Computed values

DFT-PBE predicts that CsLiPb2Cl6 (cesium lithium lead chloride) (P4/mmm) has a directionally averaged hole effective mass (harmonic mean) of 0.232 m₀. MS2 predicts that V3O4 (Fd-3m) (-2.4% biaxial strain in the (001) plane) has a V/N of 11 Å3/atom. DFT (LDA) predicts that Sc2InAlN4 (scandium indium aluminum nitride) (P2/m) (+2.25% uniaxial strain along [001], other dimensions held) has an effective mass of electrons of 0.51 m₀. DFT-PBE gives spinel zinc indate (Fd-3m) a length of lattice vector a of 9.054 Å, a calculated density of 6.425 g/cm^3, a ⟨d_NN⟩ of 2.100 Å, a shortest O–X distance (X in the first shell) of 2.057 Å and a longest O bond length in the first coordination shell of 2.209 Å. GW (G0W0 from PBE) predicts that silicon dioxide (SiO2) (P3_121) has a calculated band gap of 9.0 eV. Experimentally, it has a band gap of 9.0 eV (quartz, approximate). DFT (r2SCAN) predicts that Co2ZrSi2 (cobalt zirconium silicide) (I4/mmm) (-3% biaxial strain in the (001) plane) has a calculated band gap of 0.0 eV. DFT-PBEsol gives Ni4GeSi3 (P21) (at 6 GPa) a length of lattice vector a of 5.155 Å, a b lattice parameter of 5.523 Å, a lattice parameter c of 6.612 Å, a calculated density of 6.910 g/cm^3, a ⟨d_NN⟩ of 2.261 Å and a shortest Ge–X distance (X in the first shell) of 2.307 Å. DFT-PBE predicts that rorisite (CaFCl) (P4/nmm) (+3.6% biaxial strain in the (100) plane) has a lattice parameter c of 7.209 Å, a calculated density of 2.820 g/cm^3, a ⟨d_NN⟩ of 2.555 Å, a shortest F–X distance (X in the first shell) of 2.328 Å, a longest F bond length in the first coordination shell of 2.442 Å and a lattice strain perpendicular to the (100) planes of -2.230 %. In experiments on unstrained CaFCl (P4/nmm), a = 3.89, c = 6.81 Å (X-ray diffraction).